Simulation summary

TaVO4 (space group Pmc21) | MACE-MPA-0 (machine-learned potential) | shear modulus (Hill average) 43.54 GPa | Young's modulus (Hill average) 113.8 GPa | Poisson's ratio (Hill average) 0.307 | longitudinal speed of sound in a polycrystal 4.944 km/s | transverse speed of sound in a polycrystal 2.609 km/s | elastic Debye temperature 371.2 K
full-Heusler TiFe2Ge (space group Fm-3m, no. 225) | SevenNet-0 (machine-learned potential) | shear modulus (Hill average) 46.43 GPa | Young's modulus (Hill average) 129.1 GPa | elastic constant C11 234.2 GPa | elastic constant C12 178.0 GPa | elastic constant C44 65.07 GPa | Poisson's ratio (Hill average) 0.391
GaAl4BAs6 (space group P3m1, no. 156) | PET-MAD-S 1.6 (machine-learned potential) | shear modulus (Hill average) 44.06 GPa | Young's modulus (Hill average) 110.1 GPa | elastic constant C11 134.3 GPa | elastic constant C12 42.74 GPa | elastic constant C13 36.46 GPa | elastic constant C33 161.1 GPa
Y3CoZn2Al3 (space group P-62m, no. 189) | SevenNet-l3i5 (machine-learned potential) | shear modulus (Hill average) 28.78 GPa | Young's modulus (Hill average) 76.50 GPa | elastic constant C11 102.9 GPa | elastic constant C12 51.83 GPa | elastic constant C13 64.28 GPa | elastic constant C33 105.6 GPa
C16Cl8N2 (space group P-1, no. 2) | PET-OMat-S+D3(BJ) (machine-learned potential) | shear modulus (Hill average) 6.65 GPa | Young's modulus (Hill average) 16.81 GPa | Poisson's ratio (Hill average) 0.264
Lu6Se5 (space group C2/m) | PET-MAD-S 1.6 (machine-learned potential) | shear modulus (Hill average) 48.11 GPa | Young's modulus (Hill average) 120.1 GPa | Poisson's ratio (Hill average) 0.248 | longitudinal speed of sound in a polycrystal 3.921 km/s | transverse speed of sound in a polycrystal 2.270 km/s | elastic Debye temperature 262.4 K
Ti5PbSi2 (space group I4/mcm, no. 140) | SevenNet-0 (machine-learned potential) | shear modulus (Hill average) 38.26 GPa | Young's modulus (Hill average) 101.4 GPa | elastic constant C11 181.0 GPa | elastic constant C12 63.14 GPa | elastic constant C13 75.02 GPa | elastic constant C33 107.8 GPa
SnSi5 (space group R32, no. 155) | GFN1-xTB (tight binding) | shear modulus (Hill average) 39.07 GPa | Young's modulus (Hill average) 101.2 GPa | elastic constant C11 140.2 GPa | elastic constant C12 57.86 GPa | elastic constant C13 45.23 GPa | elastic constant C33 161.4 GPa
Sc2Ag2Cu2InGa (space group P-4m2, no. 115) | PET-MAD-S 1.6 (machine-learned potential) | shear modulus (Hill average) 31.76 GPa | Young's modulus (Hill average) 85.33 GPa | elastic constant C11 150.4 GPa | elastic constant C12 39.62 GPa | elastic constant C13 81.25 GPa | elastic constant C33 111.6 GPa
Ti3Al (space group Pm-3n) | DFT-PBEsol | shear modulus (Hill average) 55.69 GPa | Young's modulus (Hill average) 144.5 GPa | elastic constant C11 207.0 GPa | elastic constant C12 75.15 GPa | elastic constant C44 49.75 GPa | Poisson's ratio (Hill average) 0.298 [observed: Ti3Al (P63/mmc): shear modulus = 59 GPa, Young's modulus = 145 GPa (polycrystal, 298 K, stoichiometric binary), Poisson's ratio = 0.31 (polycrystal, 298 K)]
BaPb (space group P-1), on the lattice of BaGa | SevenNet-0 (machine-learned potential) | shear modulus (Hill average) 11.57 GPa | Young's modulus (Hill average) 31.95 GPa | Poisson's ratio (Hill average) 0.381 | longitudinal speed of sound in a polycrystal 2.702 km/s | transverse speed of sound in a polycrystal 1.187 km/s | elastic Debye temperature 122.2 K
Fe4Pd4Ni5 (space group I4/m, no. 87) | EAM (force field) | shear modulus (Hill average) 43.40 GPa | Young's modulus (Hill average) 118.8 GPa | elastic constant C11 184.2 GPa | elastic constant C12 124.2 GPa | elastic constant C13 140.5 GPa | elastic constant C33 175.7 GPa
Ti8AgAuIn6 (space group I4/mmm, no. 139) | MACE-MPA-0 (machine-learned potential) | shear modulus (Hill average) 46.84 GPa | Young's modulus (Hill average) 121.3 GPa | elastic constant C11 137.3 GPa | elastic constant C12 73.49 GPa | elastic constant C13 83.01 GPa | elastic constant C33 132.4 GPa
WO3 (space group R-3c, no. 167) | DFT-r2SCAN | shear modulus (Hill average) 70.78 GPa | Young's modulus (Hill average) 146.2 GPa | elastic constant C11 154.2 GPa | elastic constant C12 -67.48 GPa | elastic constant C13 34.95 GPa | elastic constant C33 238.0 GPa
Ca6NAsBi2 (space group Fm-3m) | MACE-MPA-0 (machine-learned potential) | shear modulus (Hill average) 24.95 GPa | Young's modulus (Hill average) 63.98 GPa | elastic constant C11 86.39 GPa | elastic constant C12 30.27 GPa | elastic constant C44 23.06 GPa | Poisson's ratio (Hill average) 0.282
CoPd6Al (space group P4/mmm, no. 123) | PET-OMat-S (machine-learned potential) (remark: not the ground state) | shear modulus (Hill average) 54.14 GPa | Young's modulus (Hill average) 145.8 GPa | elastic constant C11 198.7 GPa | elastic constant C12 134.4 GPa | elastic constant C13 141.7 GPa | elastic constant C33 197.2 GPa
Zr4V2Ge5 (space group Ibam, no. 72) | PET-OMat-S (machine-learned potential) | shear modulus (Hill average) 84.28 GPa | Young's modulus (Hill average) 207.6 GPa | Poisson's ratio (Hill average) 0.232 | longitudinal speed of sound in a polycrystal 5.804 km/s | transverse speed of sound in a polycrystal 3.431 km/s | elastic Debye temperature 435.9 K
Cu2FeGaSe4 (space group I-42m, no. 121) | MACE-MPA-0 (machine-learned potential) | shear modulus (Hill average) 21.63 GPa | Young's modulus (Hill average) 58.13 GPa | elastic constant C11 80.91 GPa | elastic constant C12 54.27 GPa | elastic constant C13 53.08 GPa | elastic constant C33 76.20 GPa
GaAlB2P4 (space group P3m1, no. 156) | PET-MAD-S 1.6 (machine-learned potential) | shear modulus (Hill average) 76.97 GPa | Young's modulus (Hill average) 187.1 GPa | elastic constant C11 205.1 GPa | elastic constant C12 51.58 GPa | elastic constant C13 45.76 GPa | elastic constant C33 301.9 GPa
NbAg4 (space group I4/m) | PET-OMat-S (machine-learned potential) | shear modulus (Hill average) 27.13 GPa | Young's modulus (Hill average) 75.27 GPa | elastic constant C11 132.1 GPa | elastic constant C12 90.12 GPa | elastic constant C13 107.1 GPa | elastic constant C33 133.7 GPa
Zn6SSe4Te (space group P3m1, no. 156) | MACE-MPA-0 (machine-learned potential) | shear modulus (Hill average) 24.02 GPa | Young's modulus (Hill average) 62.96 GPa | elastic constant C11 88.07 GPa | elastic constant C12 42.29 GPa | elastic constant C13 32.37 GPa | elastic constant C33 108.9 GPa
B2 NiTi | MACE-MPA-0 (machine-learned potential) | shear modulus (Hill average) 21.32 GPa | Young's modulus (Hill average) 60.85 GPa | elastic constant C11 146.7 GPa | elastic constant C12 134.7 GPa | elastic constant C44 46.24 GPa | Poisson's ratio (Hill average) 0.427 [observed: Young's modulus = 83 GPa (austenite), C11 = 180 GPa (B2), C12 = 150 GPa (B2), C44 = 40 GPa (B2), Poisson's ratio = 0.33 (austenite); NiTi (phase not stated): shear modulus = 27 GPa (parent (austenite) phase)]
GeSnSTe (space group P2_1/m, no. 11) | PET-OMAD-S (machine-learned potential) | shear modulus (Hill average) 25.53 GPa | Young's modulus (Hill average) 63.86 GPa | Poisson's ratio (Hill average) 0.251 | longitudinal speed of sound in a polycrystal 3.618 km/s | transverse speed of sound in a polycrystal 2.086 km/s | elastic Debye temperature 236.3 K
W2MoGe6 (space group C222) | DFT-r2SCAN | shear modulus (Hill average) 111.9 GPa | Young's modulus (Hill average) 279.0 GPa | Poisson's ratio (Hill average) 0.247 | longitudinal speed of sound in a polycrystal 5.496 km/s | transverse speed of sound in a polycrystal 3.186 km/s | elastic Debye temperature 426.3 K
RhCu7 (space group P2/m) | PET-OMat-S (machine-learned potential) | shear modulus (Hill average) 52.40 GPa | Young's modulus (Hill average) 141.2 GPa | Poisson's ratio (Hill average) 0.347 | longitudinal speed of sound in a polycrystal 4.896 km/s | transverse speed of sound in a polycrystal 2.369 km/s | elastic Debye temperature 344.6 K
CrIr2Rh (space group P4/mmm, no. 123) | PET-OMat-S (machine-learned potential) | shear modulus (Hill average) 188.4 GPa | Young's modulus (Hill average) 461.4 GPa | elastic constant C11 461.3 GPa | elastic constant C12 192.4 GPa | elastic constant C13 189.4 GPa | elastic constant C33 445.1 GPa
Ti2TaVGe2 (space group Immm, no. 71) | MACE-MPA-0 (machine-learned potential) | shear modulus (Hill average) 68.49 GPa | Young's modulus (Hill average) 178.2 GPa | Poisson's ratio (Hill average) 0.301 | longitudinal speed of sound in a polycrystal 5.435 km/s | transverse speed of sound in a polycrystal 2.900 km/s | elastic Debye temperature 382.2 K
TiCo8 (space group I4/mmm, no. 139) | PET-OMat-S (machine-learned potential) | shear modulus (Hill average) 79.82 GPa | Young's modulus (Hill average) 208.5 GPa | elastic constant C11 299.2 GPa | elastic constant C12 90.30 GPa | elastic constant C13 147.4 GPa | elastic constant C33 244.7 GPa
Ru2CuAl (space group P4/mmm, no. 123) | PET-OMat-S (machine-learned potential) | shear modulus (Hill average) 83.65 GPa | Young's modulus (Hill average) 220.5 GPa | elastic constant C11 361.1 GPa | elastic constant C12 68.99 GPa | elastic constant C13 176.1 GPa | elastic constant C33 250.1 GPa
GaAlAsSb (space group Pmc21) | DFT-PBEsol | shear modulus (Hill average) 33.46 GPa | Young's modulus (Hill average) 84.63 GPa | Poisson's ratio (Hill average) 0.265 | Vickers hardness (empirical estimate) 5.053 GPa | longitudinal speed of sound in a polycrystal 4.703 km/s | transverse speed of sound in a polycrystal 2.661 km/s
Ti2HfIr2CoAl2 (space group P-4m2, no. 115) | MACE-MPA-0 (machine-learned potential) | shear modulus (Hill average) 41.34 GPa | Young's modulus (Hill average) 114.5 GPa | elastic constant C11 235.9 GPa | elastic constant C12 147.6 GPa | elastic constant C13 161.7 GPa | elastic constant C33 156.9 GPa
Co4AgFe (space group Pmm2, no. 25) | DFT-PBEsol | shear modulus (Hill average) 77.06 GPa | Young's modulus (Hill average) 203.8 GPa | Poisson's ratio (Hill average) 0.322 | longitudinal speed of sound in a polycrystal 5.576 km/s | transverse speed of sound in a polycrystal 2.856 km/s | elastic Debye temperature 419.5 K